MgZnAg₂ (Fm3̄m) by LAK -> mean atomic volume 18 A^3/atom; vs experiment: volume 16.78 Å³/atom (diffraction)
CaRhCl6 (R-3m) by SevenNet-l3i5 (machine-learned potential) (remark: doubtful: it relaxed to a cell whose proportions differ from the given one's by over 8%) -> mean atomic volume 37 A^3/atom
WPd₄ (I4/m) by r2SCAN+rVV10 -> mean atomic volume 15 A^3/atom
GeSb₂Se₂Te₂ (R3̄m), -2% biaxial strain in the (10-10) plane by DFT-r2SCAN -> mean atomic volume 27 A^3/atom
Hg₂Zn₂Se₃Te (Cm), -2.4% biaxial strain in the (001) plane by DFT-PBEsol -> mean atomic volume 26 A^3/atom
LaMgNi₂Ga₂ (C2/m) by DFT-r2SCAN -> mean atomic volume 18 A^3/atom
Ba₂H₃Br (P3̄m1) by BLYP -> mean atomic volume 23 A^3/atom; vs experiment: volume 21.56 Å³/atom (diffraction)
V₃Re₂WP₆ (P3̄1m) by r2SCAN+SOC -> mean atomic volume 14 A^3/atom
MgHg₄SeTe₄ (Imm2), at 1 GPa by DFT-r2SCAN -> mean atomic volume 33 A^3/atom
In₂GaAl₂N₅ (Imm2) by DFT-r2SCAN -> mean atomic volume 12 A^3/atom
BeTe (Fm-3m) by OFR2 -> mean atomic volume 19 A^3/atom
W2CrSi2C5 (P3m1) by DFT-r2SCAN -> mean atomic volume 12 A^3/atom
Sr2AuBiO6 (C2/m), -0.8% biaxial strain in the (010) plane by DFT-PBEsol -> mean atomic volume 15 A^3/atom
ThO2 (Fm-3m) by DFT-PBEsol -> mean atomic volume 14 A^3/atom; vs experiment: volume 14.57 Å³/atom (diffraction)
Pb₃C₂Ge (Imm2) by DFT (LDA) -> mean atomic volume 21 A^3/atom
Rb2LiBi (Cmcm) by DFT-HSE06 -> mean atomic volume 42 A^3/atom
CsRb₂K₃TeS₂Se₃ (P1) by HISS -> mean atomic volume 38 A^3/atom
IrAg2CuAl4 (P3m1), +0.8% uniaxial strain along [11-20] by DFT-HSE06 -> mean atomic volume 16 A^3/atom
AgNCO (P21/m), +2% biaxial strain in the (001) plane by r2SCAN+D3(BJ) -> mean atomic volume 15 A^3/atom; vs experiment: unstrained AgNCO (P21/m): volume 14.89 Å³/atom (diffraction)
PbSnTe2 (Pmmn) by PET-OMat-S (machine-learned potential) -> mean atomic volume 34 A^3/atom
β-beryllia, +4.5% uniaxial strain along [100] by DFT-PBEsol -> mean atomic volume 7 A^3/atom; vs experiment: unstrained BeO (P42/mnm): volume 6.97 Å³/atom (diffraction)
NbMo (Amm2) by DFT-HSE06 -> mean atomic volume 16 A^3/atom
In3Al2SbTe6 (C2/m) by DFT-HSE06 -> mean atomic volume 30 A^3/atom
V4Mo2N3 (C2) by PET-OMat-S (machine-learned potential) -> mean atomic volume 11 A^3/atom
Y₂Cu₆B (Fm3̄m) by HSEsol -> mean atomic volume 15 A^3/atom
LuCuO₂ (R3̄m) by DFT-HSE06 -> mean atomic volume 15 A^3/atom
SrCa₄CdSe₆ (C2/m) by DFT-r2SCAN -> mean atomic volume 26 A^3/atom
Ta₇Ir (I4/mmm) by DFT-r2SCAN -> mean atomic volume 17 A^3/atom
Ba2CuPtGe6 (Amm2) by DFT-PBEsol -> mean atomic volume 21 A^3/atom
chalcopyrite cadmium germanium diphosphide, -0.5% biaxial strain in the (001) plane by SCAN+rVV10 -> mean atomic volume 22 A^3/atom; vs experiment: unstrained CdGeP2 (I-42d): volume 22.15 Å³/atom (diffraction)
Be₂Hg₄TeSe₅ (Cm), -1.5% biaxial strain in the (001) plane by DFT-r2SCAN -> mean atomic volume 25 A^3/atom
LiSrP (P6̄m2), +1.2% biaxial strain in the (11-20) plane by CHGNet 0.3.0 (machine-learned potential) -> mean atomic volume 23 A^3/atom